According to PBE0@PBE, ordered Ga$_{0.5}$Al$_{0.5}$Sb (P3m1) (+1.5% [11$\bar{2}$0] uniaxial strain) has a computed minimum direct band gap of 1.438 eV.
According to r2SCAN meta-GGA, the indium oxide In$_2$O$_3$ (P3$_1$21) (remark: doubtful) has a hole conductivity effective mass (directional harmonic mean) of 1.983 m0.
According to rev-vdW-DF2, a two-dimensional crystal of SnAs$_2$Se$_4$ (using the SnSc$_2$Se$_4$ cell parameters) has an average nearest-neighbor distance of 2.702 Å, a vertical distance between the top and bottom atoms of 10.48 Å and an average distance from the As site to its 6 nearest neighbors of 2.742 Å.
At the DFT (PBEsol) level, Ba2ZnN2 (I4/mmm) (-3% biaxial strain in the (100) plane) (remark: without LO-TO splitting) shows a top zone-centre optical mode of 679 cm-1.
According to rigid-ion Morse (force field), MgZn3O4 (Cm) has an atomic volume of 12 Å³ per atom.
At the DFT (PBEsol) level, LaKNBr (R3m) (under biaxial strain of +0.8% in the (11$\bar{2}$0) plane) shows a static dielectric constant ε$_0$ of 13.
According to PBE+D3(BJ), CsK3Cl4 (R-3m) (-2.4% uniaxial strain along [11-20]) has an electron effective mass of 0.44 m0.
According to r²SCAN0, the sodium lanthanum tin oxide NaLaSn$_2$O$_6$ (Fm$\bar{3}$m) (at p = 7.5 GPa) has a computed minimum direct band gap of 5.354 eV.
At the r2SCAN meta-GGA level, the sodium mercury iodide Na$_2$HgI$_4$ (I$\bar{4}$) shows a hole conductivity effective mass (directional harmonic mean) of 0.999 m0.
At the BLYP level, a sheet of SnS (-0.75% biaxial strain in its plane) shows an electron affinity χ of 2.9 eV.
At the DFT (PBE) level, the potassium palladium arsenide KPd$_2$As$_2$ (P4/mmm) shows a lowest zone-centre optic mode frequency (negative when imaginary) of 75.14 cm-1.
According to DFT (PBE), CsRb$_3$Cl$_3$I (Pm$\bar{3}$m) (+1% [110] uniaxial strain) has a hole conductivity effective mass (directional harmonic mean) of 1.488 m0, an E$_{strained}$ − E$_{unstrained}$ of 0.146 meV atom⁻¹ and a uniaxial stress (+ tensile, − compressive) of 0.128 GPa.
According to BLYP, intermetallic Pt$_3$Zn$_3$Sn$_2$ (Pm) (strained +3.6% in shear between [010] and [100]) (remark: doubtful: it relaxed to a cell whose proportions differ from the given one's by over 8%) has a density of states N(E) averaged over approximately E$_F$ ± 0.2 eV of 0.333 states/eV per atom, an E$_{strained}$ − E$_{unstrained}$ of 3.195 meV atom⁻¹ and a shear stress τ of 1.480 GPa.
At the DFT (PBEsol) level, pyrite-type RuS2 (Pa-3) (+1.5% biaxial strain in the (001) plane) shows an atomic volume of 15 Å³ per atom. Experimentally, unstrained RuS2 (Pa-3) has a volume of 14.72 Å³/atom (diffraction).
According to PET-MAD-S 1.6 (machine-learned potential), the iron nickel boride FeNiB$_2$ (Pmc2$_1$) (strained +0.75% in shear between [001] and [010]) has an E$_{strained}$ − E$_{unstrained}$ of 0.162 meV atom⁻¹ and a shear stress τ of 0.960 GPa.
At the rev-vdW-DF2 level, Ge$_2$Ga$_2$S$_5$ (P$\bar{3}$m1) shows an atomic volume of 19 Å³ per atom.